{"compound": "orthorhombic HfVCN", "space_group": "Pmn2_1, no. 31", "method": "PBEsol", "remark": "without LO-TO splitting", "highest zone-center phonon [cm⁻¹]": 779}
{"compound": "tetragonal LaLiOSe", "space_group": "P4/nmm, no. 129", "method": "r²SCAN+D3(BJ)", "calculated band gap [eV]": 3.33}
{"compound": "rhombohedral HfSiC2", "space_group": "R3m, no. 160", "method": "SCAN+rVV10", "formation energy [eV per atom]": -0.15}
{"compound": "trigonal In2AgSn2", "space_group": "P3m1, no. 156", "method": "PET-OMat-S (machine-learned potential)", "remark": "doubtful: it relaxed to a cell whose proportions differ from the given one's by over 8%", "shear modulus (Hill average) [GPa]": 3.54, "Young's modulus (Hill average) [GPa]": 10.29, "elastic constant C11 [GPa]": 40.97, "elastic constant C12 [GPa]": 33.89, "elastic constant C13 [GPa]": 35.78, "elastic constant C33 [GPa]": 44.53}
{"compound": "orthorhombic ZnBiCl", "space_group": "Cmcm, no. 63", "method": "rVV10", "volume [Å³ per atom]": 29.4}
{"compound": "trigonal Si3C", "space_group": "P-3m1, no. 164", "system": "+1% [11-20] uniaxial strain", "method": "r2SCAN", "lattice constant a [Å]": 3.407, "lattice constant c [Å]": 11.72, "density [g/cm³]": 2.699, "mean distance to the nearest neighbour [Å]": 2.023, "shortest distance from C to its first shell of neighbours [Å]": 1.913, "longest distance from C to its first shell of neighbours [Å]": 2.054}
{"compound": "monoclinic Ni2InF8", "space_group": "C2/m, no. 12", "method": "r²SCAN+rVV10", "remark": "not the ground state", "formation energy [eV per atom]": -2.28}
{"compound": "trigonal SrLaAg2Ga2", "space_group": "P-3m1, no. 164", "system": "+2.4% [11-20] uniaxial strain", "method": "LDA", "density of states within about 0.2 eV of the Fermi level [states/eV per atom]": 0.804, "uniaxial stress, positive in tension [GPa]": 1.721}
{"compound": "cubic WMo2Cr", "space_group": "F-43m, no. 216", "system": "-1.5% equibiaxial strain in (001)", "method": "r2SCAN", "volume [Å³ per atom]": 14.4}
{"compound": "cubic Y6Al2N", "space_group": "Fm-3m, no. 225", "method": "LAK", "formation energy [eV per atom]": -0.61}
{"compound": "hexagonal NbIr3", "space_group": "P6_3/mmc, no. 194", "method": "SCAN", "remark": "doubtful: it includes the strain energy of another functional's geometry", "formation energy [eV per atom]": -0.70}
{"compound": "SnNiSb", "space_group": "F-43m", "method": "r²SCAN+rVV10", "formation energy [eV per atom]": -0.07}
{"compound": "rhombohedral Li5H4F", "space_group": "R-3m, no. 166", "method": "HSE06", "calculated smallest direct gap [eV]": 4.713}
{"compound": "Ba2ScVO6", "space_group": "Fm-3m", "method": "r2SCAN", "lattice constant a [Å]": 8.056, "density [g/cm³]": 5.926, "mean distance to the nearest neighbour [Å]": 2.114}
{"compound": "rhombohedral ordered CdS0.8Te0.2", "space_group": "R3m, no. 160", "method": "MACE-MPA-0 (machine-learned potential)", "shear modulus (Hill average) [GPa]": 13.61, "Young's modulus (Hill average) [GPa]": 37.09, "elastic constant C11 [GPa]": 62.70, "elastic constant C12 [GPa]": 38.06, "elastic constant C13 [GPa]": 31.59, "elastic constant C33 [GPa]": 78.07}
{"compound": "monoclinic Mg3CuS3Se", "space_group": "Cm, no. 8", "system": "in the Mg3CdS3Se lattice", "method": "PET-MAD-S 1.6 (machine-learned potential)", "remark": "without LO-TO splitting", "highest zone-center phonon [cm⁻¹]": 319}
{"compound": "ZnCdSn2O6", "space_group": "R3", "method": "MACE-MPA-0 (machine-learned potential)", "formation energy [eV per atom]": -1.61}
{"compound": "tetragonal YLuO2H2", "space_group": "P-4m2, no. 115", "method": "r2SCAN", "static dielectric constant": 15.0}
{"compound": "rhombohedral ordered CaS0.5Te0.5", "space_group": "R-3m, no. 166", "method": "r2SCAN", "remark": "without LO-TO splitting", "highest zone-center phonon [cm⁻¹]": 249}
{"compound": "chalcopyrite silver aluminum diselenide", "method": "HSE06", "calculated band gap [eV]": 2.31, "experimental value": "band gap = 2.5 eV"}
{"compound": "trigonal ZrNiAgAl", "space_group": "P-3m1, no. 164", "method": "PET-OMat-S (machine-learned potential)", "remark": "without LO-TO splitting", "highest zone-center phonon [cm⁻¹]": 307}
{"compound": "CsFeF6", "space_group": "R-3m", "method": "r2SCAN", "calculated band gap [eV]": 2.31}
{"compound": "monoclinic AuAg4In", "space_group": "P2/m, no. 10", "method": "r2SCAN", "volume [Å³ per atom]": 18.0}
{"compound": "monoclinic RhPt5", "space_group": "C2/m, no. 12", "method": "optPBE-vdW", "volume [Å³ per atom]": 15.6}
{"compound": "monoclinic PbH4O2BrCl", "space_group": "Cm, no. 8", "method": "HSE06", "calculated band gap [eV]": 4.54}
{"compound": "monoclinic Ca3Tl3SeS2Cl3", "space_group": "Cm, no. 8", "method": "DD-r²SCANH", "calculated band gap [eV]": 3.97}
{"compound": "orthorhombic disodium tetrachloromercurate", "space_group": "Cmmm, no. 65", "method": "r2SCAN", "volume [Å³ per atom]": 25.3}
{"compound": "tetragonal Ga2AlNP2", "space_group": "I-4m2, no. 119", "system": "+3% [001] uniaxial strain", "method": "PET-OMAD-S+D3(BJ) (machine-learned potential)", "volume [Å³ per atom]": 16.7}
{"compound": "orthorhombic Ba3SSe2", "space_group": "Immm, no. 71", "method": "TASK", "hole mass (harmonic mean over directions) [m_e]": 0.666}
{"compound": "hexagonal vanadium(IV) oxide", "space_group": "P6_3/mmc, no. 194", "method": "r²SCAN+D3(BJ)", "volume [Å³ per atom]": 10.3, "experimental value": "VO2 (P21/c): volume = 9.84 Å³/atom (diffraction)"}
{"compound": "tetragonal VGeBi", "space_group": "I4mm, no. 107", "method": "HSE06", "volume [Å³ per atom]": 19.0}
{"compound": "Hg4S3Te", "space_group": "P3m1", "method": "PET-OMAD-S (machine-learned potential)", "lowest optical phonon at the zone centre (negative if imaginary) [cm⁻¹]": 15.73}